Calculated properties

HSEsol gives the (100) surface of monoclinic CaAuGa (No. 12) (7.7 Å thick) (remark: doubtful: it includes the strain energy of another functional's geometry) a surface energy of 1.12 J/m2. PBEsol predicts that Sn substituting for Al in Ta5AlSi2 (Fmmm) (1 in 4) has a density of states within about 0.4 eV of the Fermi level of 0.301 states/eV per atom. HISS predicts that the (010) surface of monoclinic Ga₂SSeTe (No. 8) (3.9 Å thick) has a computed smallest direct gap of 3.284 eV. r²SCAN gives the (100) surface of orthorhombic Ga₂AlSb₃ (No. 36) (19.4 Å thick) an ionization potential of 4.78 eV. r²SCAN gives the As_{Se} defect in rhombohedral Cu₃NbS₃Se (No. 160) (substituted fraction x = 1/4) a substitution energy of 1.81 eV. HSE06 predicts that the (112̄0) surface of trigonal HgSnSe (No. 156) (4.1 Å thick) has a surface energy of 0.16 J/m2. optB86b-vdW predicts that a two-dimensional structure of rhombohedral AcFBrI (No. 160) (1 ML) (remark: doubtful) has an ionization potential of 6.78 eV. optB88-vdW predicts that triclinic C₇NH₃Se (No. 1) has a computed band gap of 1.60 eV. r²SCAN gives monoclinic MgZr₃Ir₂NiAlGa (No. 6) a formation energy of -0.76 eV/atom. PBEsol gives hexagonal Y₃MnAl₃SiGe (No. 174) a computed band gap of 0.00 eV. r²SCAN predicts that the (010) surface of monoclinic CoTiRhSe₄ (No. 8) (3.5 Å thick) has a largest spin moment on one atom of 2.161 μB. PBEsol gives the Y_{La} defect in orthorhombic CaLaPdCu (No. 38) (substituted fraction x = 1/6) a density of states within about 0.4 eV of the Fermi level of 0.663 states/eV per atom. PET-MAD-S 1.6 (machine-learned potential) predicts that the V_{Ga}× defect (site 3 of 3) in triclinic Ga₅AlP₂Sb₄ (No. 1) (supercell size: 24 atoms, reference: pure elements) has a formation energy of 2.52 eV. r²SCAN gives MgCr2Te4 (I41/amd) a largest spin moment on one atom of 3.262 μB. HSE06 predicts that cubic Cs₃ScF₆ (No. 225) has a lattice constant a of 9.701 Å, a density of 4.057 g/cm³, a mean distance to the nearest neighbour of 2.388 Å and a mean distance from Cs to its 6 nearest neighbours of 3.246 Å. r²SCAN predicts that the V_{C}× defect (site 2 of 6) in trigonal Ta₃MoSi₂C₆ (No. 156) (calculated in a cell of 48 atoms) has a density of states within about 0.4 eV of the Fermi level of 0.395 states/eV per atom. PET-OMat-S (machine-learned potential) predicts that the Mn_{Fe} defect in rhombohedral Sc₂Fe₃Ir (No. 166) (substituted fraction x = 1/12) has a substitution energy of 0.14 eV. r²SCAN predicts that cubic Y₄N₃ (No. 221) has a lattice constant a of 4.899 Å. HSE06 predicts that CoAu5Sn2 (Pm) has a computed band gap of 0.00 eV. PBEsol predicts that the V_{Ag}× defect (3-fold site) in monoclinic Ag₅Hg₄P₈Cl₅ (No. 12) (supercell size: 44 atoms, reference: pure elements) (remark: doubtful) has a formation energy of 1.07 eV. PET-OMat-S+D3(BJ) (machine-learned potential) predicts that the S_{Se}× defect (site 2 of 5) in trigonal In₃Ga₅Se₅S₃ (No. 156) (supercell size: 64 atoms, reference: pure elements) has a formation energy of -0.25 eV. r²SCAN gives Ir3SeSTe4 (Cm) a volume of 22.1 Å³/atom. HSE06 predicts that the V_{Hf}× defect in orthorhombic La₂HfZrO₇ (No. 74) (supercell size: 44 atoms, reference: pure elements) (remark: doubtful: it includes the strain energy of another functional's geometry) has a formation energy of 18.37 eV. HSE06 gives the V_{Hf}× defect (next to 2 Al and 8 Ge) in monoclinic Hf₄AlGe₇ (No. 5) (supercell size: 48 atoms, reference: pure elements) (remark: doubtful: it includes the strain energy of another functional's geometry) a formation energy of 2.86 eV. r²SCAN gives Sn substituting for In in Mg3Au2In (Pmc21) (1 in 4) a substitution energy of 0.29 eV. PBEsol gives monoclinic MgZnSiGeO₆ (No. 8) an electron effective mass of 0.29 m_e. r²SCAN+rVV10 gives rhombohedral ordered Sn₀.₄Ge₀.₆Te (No. 160) a formation energy of -0.13 eV/atom. PBEsol predicts that the O_{S} defect in chalcopyrite CuBS₂ (substituted fraction x = 1/16) has a computed widest gap near the Fermi level of 1.641 eV and a computed gap between filled and empty levels of 1.641 eV. Measurements on CuBS2 (I-42d) find an optical gap of 3.61 eV (at an unstated temperature, by diffuse reflectance, on a powder). HSE06 gives the Se_{N} defect in trigonal Ti₂N (No. 164) (substituted fraction x = 1/9) a substitution energy of 3.89 eV. r²SCAN-L gives the Hf_{Sn} defect in cubic Ti₃Sn (No. 221) (substituted fraction x = 1/8) (remark: doubtful: it includes the strain energy of another functional's geometry) a substitution energy of 1.29 eV. r²SCAN predicts that the (100) surface of tetragonal LaAgO (No. 129) (8.0 Å thick) has a mean distance to the nearest neighbour of 2.459 Å, a distance between the film's outermost nuclei of 6.151 Å and a shortest distance between two atoms of 2.266 Å. PBEsol predicts that the Ga_{Al} defect in tetragonal FeCu₂Al₄ (No. 139) (substituted fraction x = 1/20) has a density of states within about 0.4 eV of the Fermi level of 0.468 states/eV per atom.